Calculated properties

| Crystal | Space group | measured | Theory | Volume [Å³/atom] |
|---|---|---|---|---|
| Al3 Rh1 Sc3 Si2 | P6̄2m | - | SevenNet-l3i5 (machine-learned potential) | 17.1 |
| Sr1 Te3 | P4̄2₁m | - | DFT (PBEsol) | 31.3 |
| C2 Si1 Ta1 | P1 | - | r2SCAN meta-GGA | 11.7 |
| In3 N2 P1 | Imm2 | - | r2SCAN+D4 | 18.3 |
| Ca2 In2 Mg3 | P1̄ | - | r2SCAN meta-GGA | 27.1 |
| Al2 As1 Ga1 Sb2 | Cm | - | PET-OMat-S (machine-learned potential) | 27.8 |
| Cd2 Hg2 Te5 Zn1 | I4̄m2 | - | DFT (PBEsol) | 33.0 |
| Al2 Ga3 In1 N6 | R3 | - | r2SCAN meta-GGA | 11.7 |
| Cd2Hg3S2Te3 | Cm | - | r2SCAN meta-GGA | 31.4 |
| Ge2 O8 Sn1 Ti1 | Immm | - | HSE06 hybrid DFT | 10.2 |
| F1 O3 P1 Sn1 | P2₁/c | volume = 14.88 Å³/atom (diffraction) | r2SCAN+rVV10 | 14.5 |
| Co1 Ge2 La1 Si1 | Fmm2 | - | r2SCAN+rVV10 | 17.8 |
| Cu1 Pd2 Sn4 | R3̄m | - | PET-OMat-S (machine-learned potential) | 21.5 |
| Br3 Cl1 Ge1 Rb2 | Immm | - | r2SCAN meta-GGA | 35.0 |
| Lu2O3 | R-3c | Lu2O3 (I213): volume = 14.02 Å³/atom (diffraction) | HSE06 hybrid DFT | 13.7 |
| C5 Ti3 V2 | C2/m | - | GFN1-xTB (tight binding) | 9.1 |